{"formula": "LiGaS2", "sg": "P3m1", "case": "(11-20) surface, 7.6 Å film", "xc": "PBEsol", "valence band maximum below the vacuum level [eV]": 6.1}
{"formula": "rhombohedral Ga4AlP2As3", "sg": "R3m", "case": "(11-20) face, 5.9 Å thick film", "xc": "PBEsol", "valence band maximum below the vacuum level [eV]": 5.2}
{"formula": "t-HfO2", "case": "(100) face, 16.2 Å thick film", "xc": "rev-vdW-DF2", "valence band maximum below the vacuum level [eV]": 5.9}
{"formula": "monoclinic HfZrSe4", "sg": "C2/m", "case": "sheet, thickness of 2 layers", "xc": "WC", "valence band maximum below the vacuum level [eV]": 5.5}
{"formula": "orthorhombic Zn3S2Se", "sg": "Imm2", "case": "(100) face, 5.7 Å thick film", "xc": "PBEsol", "valence band maximum below the vacuum level [eV]": 5.9}
{"formula": "WSSe", "case": "neutral tungsten-site vacancy (V(W)) in a sheet, 36-atom host supercell", "xc": "PBEsol", "remark": "doubtful", "valence band maximum below the vacuum level [eV]": 4.9}
{"formula": "CsI3", "sg": "Pnma", "case": "(001) surface, 15.7 Å film", "xc": "HSE06@PBE", "valence band maximum below the vacuum level [eV]": 6.6}
{"formula": "orthorhombic GeS", "sg": "Pnma", "case": "sheet, 2 layers", "experiment": "GeS (orthorhombic layered, Pnma): ionisation energy 5.74 eV (XPS)", "xc": "LDA", "valence band maximum below the vacuum level [eV]": 5.2}
{"formula": "InGaAsP", "sg": "Pmc21", "case": "(010) surface, 14.3 Å film", "xc": "PW91", "valence band maximum below the vacuum level [eV]": 4.9}
{"formula": "diamond cubic Si", "sg": "Fd-3m", "case": "(110) face, H-terminated 9.6 Å slab", "xc": "revTPSS", "valence band maximum below the vacuum level [eV]": 4.8}
{"formula": "t-BaSnF4", "case": "sheet, 1 monolayer", "xc": "rev-vdW-DF2", "valence band maximum below the vacuum level [eV]": 5.8}
{"formula": "rutile SnO2", "sg": "P42/mnm", "case": "(100) face, 4.8 Å thick film", "experiment": "SnO2 (rutile, P42/mnm): ionisation energy 8.5 eV", "xc": "r²SCAN", "valence band maximum below the vacuum level [eV]": 8.4}
{"formula": "rhombohedral Pb5S3Te2", "sg": "R-3m", "case": "(11-20) face, 4.3 Å thick film", "xc": "LDA", "valence band maximum below the vacuum level [eV]": 4.8}
{"formula": "anhydrite (CaSO4)", "case": "(001) face, 10.5 Å thick film", "xc": "LDA", "valence band maximum below the vacuum level [eV]": 7.4}
{"formula": "InGaSeTe", "sg": "R3m", "case": "sheet, 1 layer", "xc": "HSE06@PBE", "remark": "doubtful", "valence band maximum below the vacuum level [eV]": 5.8}
{"formula": "InAs", "sg": "Pa-3", "case": "(001) surface, 7.4 Å film", "experiment": "InAs (F-43m): ionisation energy 5.3 eV (photoemission threshold)", "xc": "PBEsol", "remark": "doubtful: the cells may differ in a second way, such as a distortion that only some of them made, so their differences needn't come from the stated change", "valence band maximum below the vacuum level [eV]": 5.1}